Calculated properties

ordered Sn₀.₅Ge₀.₅O₂ (space group C2/m) / hybrid DFT (HSE06) / computed width of the largest electronic gap close to E_F: 4.094 eV / computed energy separation between the highest filled and lowest empty states: 4.094 eV
PbReF₆ (lead rhenium fluoride) (space group R-3), neutral rhenium self-interstitial, 32 atoms per supercell / hybrid DFT (HSE06) (remark: doubtful) / computed width of the largest electronic gap close to E_F: 2.201 eV / computed energy separation between the highest filled and lowest empty states: 2.201 eV / net μ_spin per cell: 9 μB / maximum local spin moment: 2.695 μB
Sc3Se2S2 (space group C2/m), (001) surface, 19.1 Å film / DFT (r2SCAN) / γ_surf: 0.5 J/m2
MgGa₂ intermetallic, slab model of the (0001) surface, ca. 10 Å thick, outermost gallium exchanged for indium / hybrid DFT (HSE06) (remark: doubtful) / density of states within about 0.2 eV of the Fermi energy: 0.386 states/eV per atom
Ni₄Al intermetallic (space group Imma) / DFT (r2SCAN) / unit-cell edge length a: 3.787 angstrom / lattice parameter b: 4.885 angstrom / cell length c: 11.90 angstrom / crystal density: 7.895 g/cm^3 / mean distance to the closest neighbouring atom: 2.356 angstrom / separation of the closest pair of atoms: 2.273 angstrom
InGa4AsSb4 (space group Cm) / PET-MAD-S 1.6 (machine-learned potential) / K_0: 49 GPa
Sc₄Au₃Ge (scandium gold germanide) (space group R-3m), neutral scandium vacancy (14-fold site), 32-atom simulation cell, with respect to the elemental phases / DFT-PBEsol / ΔE_f: 1.8 eV
BaPb2Sc4O9 (space group R-3m) / DFT (LDA) (remark: doubtful: it includes the strain energy of another functional's geometry) / ΔE_mix vs. R-3m Ba₃Sc₄O₉ and R-3m Pb₃Sc₄O₉: -29.22 meV/atom
Sn4PSe3 (space group I4/mmm), (100) surface, 11.6 Å film / DFT (r2SCAN) / density of states within about 0.2 eV of the Fermi energy: 0.345 states/eV per atom
SnCd3SSe3 (space group Fmm2) / DFT-PBEsol / density of states within about 0.4 eV of the Fermi energy: 0.164 states/eV per atom
Ti₂MnFe intermetallic (space group P4/mmm), (110)-oriented surface, film thickness 4.1 Å / DFT-PBEsol / workfunction: 4.3 eV
AsS₅Sc₆ (space group C2/m) / HSEsol / density of states within about 0.4 eV of the Fermi energy: 0.390 states/eV per atom
NiBi2F8 (space group C2/m), sheet, 2 layers / r2SCAN+rVV10 (remark: not the ground state) / electron affinity χ: 5.1 eV
AlB₂N₃, oxygen at the nitrogen position in a sheet, 16.7% O substitution / DFT (r2SCAN) (remark: doubtful) / electron affinity χ: 2.7 eV
vanadium dioxide (space group P-1), (010)-oriented surface, film thickness 15.0 Å / hybrid DFT (HSE06) (remark: doubtful) / computed E_gap: 1.7 eV; vs experiment: bulk VO2 (P-1): band gap = 0.6 eV (infrared micro-reflectance and micro-ellipsometry)
YScPd (space group Pnma) / MACE-MPA-0 (machine-learned potential) / E_form: -0.7 eV per atom